Simulation summary

MgZnSSe (Pm), +1.6% biaxial strain in the (001) plane
functional: PBEsol
strain energy E_s: 3.677 meV per atom
half-trace of the in-plane stress tensor (compression negative): 1.708 GPa

TaW2Ga (Ama2, No. 40)
functional: N12
E_form: -0.10 eV/atom

Pb2Hg3Te5 (I-4m2, No. 119)
functional: HSE06
calculated smallest valence-to-conduction band gap at the same k-point: 1.096 eV

β-cristobalite SiO2 (I-42d)
functional: PBEsol
volume per atom: 15.1 Å³/atom
experiment: SiO2 (P3221): volume = 12.56 Å³/atom (diffraction)

NbF5 (niobium(V) fluoride) (P4/n, No. 85)
functional: HSE06+D3
electron effective mass: 3.33 m0

Au2Cu3NiIn2 (Amm2, No. 38)
functional: HSE12+SOC
volume per atom: 15.4 Å³/atom

MoPt2Cd (P4/mmm, No. 123)
functional: LDA
E_form: -0.37 eV/atom

Li2BiSbS2Cl4 (Amm2)
functional: r2SCAN+D3(BJ)
E_onset (α = 10 μm⁻¹): 3.435 eV
R at 589 nm: 20.04 %
589 nm refractive index: 2.621
extinction coefficient k at 589 nm: 0.000
193 nm refractive index: 1.397
extinction coefficient k at 193 nm: 1.771